Computed values

crystal; symmetry; case; method; average volume per atom [Å^3/atom]; experiment
Cs2NaYI6; Fm-3m, cubic; -; HSE06+D3; 43; -
Mn2CrBrCl5; P1; -; r2SCAN+U+rVV10; 23; -
SrZnBi2; I4/mmm, tetragonal; NSP calculation; r2SCAN; 30; -
NaTlS3; Cmc21, orthorhombic; NSP calculation; r2SCAN+rVV10; 24; -
UAl2; Fd-3m; -; r2SCAN; 20; -
TlCdZrF7; Cmcm; -; r2SCAN0; 16; -
TaVO4; Pnc2; -; r2SCAN+rVV10; 11; -
Ba2MnReO6; R-3m, rhombohedral; -; r2SCAN+U; 14; -
PbMn2O4; P-1, triclinic; -; r2SCAN+U+rVV10; 13; -
half-Heusler HoPtBi; -; -; PBE; 25; -
KCuBe2As2; R-3m, rhombohedral; -; HSE06+D3; 17; -
Cu4Au3; R-3m, rhombohedral; -; r2SCAN; 15; -
TcO3; P4/nmm; -; r2SCAN; 13; -
Sc2Cu2Be15; R-3m, rhombohedral; -; r2SCAN; 10; -
LiCr2O4; P2/m, monoclinic; -; r2SCAN+U; 9; -
Ni2ZnSn; Fm-3m, cubic; -; r2SCAN; 13; -
La2FeGaO6; P21/c; -; r2SCAN+U; 12; -
SrCaPb; Pnma; -; PBE; 36; volume 35.84 Å³/atom (diffraction)
Na3LuF6; P-31c, trigonal; -; r2SCAN; 14; -
KOCN; P4mm, tetragonal; -; r2SCAN; 17; -
Cs2TeSe4; Cmcm, orthorhombic; -; r2SCAN+rVV10; 35; -
Cs2RhAsH6; P-3m1, trigonal; -; r2SCAN; 19; -
HfNi3B4; P63/m, hexagonal; -; PBE; 9; -
CeFeSi; I41md; -; r2SCAN; 20; -